DFT results

sodium gold oxide NaAuO2 (Cmcm) / DFT-r2SCAN / volume: 13 Å³ per atom
bismuth indium telluride BiIn3Te2 (I4/mmm) / r2SCAN+rVV10 / volume: 30 Å³ per atom
monoclinic ZrO2 / DFT-r2SCAN / volume: 12 Å³ per atom; vs observed: volume = 11.88 Å³/atom (diffraction)
rubidium copper oxide Rb4Cu6O5 (P-62c) / r2SCAN+U / volume: 19 Å³ per atom